DFT results

RhP₂ (Pbca) was studied in r2SCAN, where its volume equals 15.0 Å³ per atom. Within r2SCAN, BaB₄O₇ (P2₁2₁2) is found to have a volume of 8.9 Å³ per atom. Within r2SCAN+U, Sr₂HoMoO₆ (P2₁/c) is found to have a volume of 13.8 Å³ per atom. Pb₃HfO₈ (C2/m) was studied in HSE06, where its volume equals 13.5 Å³ per atom. Within r2SCAN+U, Co4B6O13 (I-43m) is found to have a volume of 9.1 Å³ per atom. As measured, it has a volume of 9.11 Å³/atom (diffraction). Within r2SCAN, CuAl₃Sb₂Te₂ (P4̄m2) is found to have a volume of 28.4 Å³ per atom. Within r2SCAN, AgAuInSb (P3m1) is found to have a volume of 23.1 Å³ per atom. CuPd₃O₄ (Pmna) was studied in r2SCAN+rVV10, where its volume equals 11.9 Å³ per atom. Within r2SCAN, CrFe₃Si₄ (P2₁) is found to have a volume of 11.3 Å³ per atom. V2O3F (P4/m) was studied in r2SCAN+U, where its volume equals 12.8 Å³ per atom. Within r2SCAN, AgInS₂ (R3̄m) is found to have a volume of 19.9 Å³ per atom. Experiment gives it a volume of 19.76 Å³/atom (diffraction). Within B3LYP, NaAl(CN₂)₂ (Pnnm) is found to have a volume of 11.1 Å³ per atom.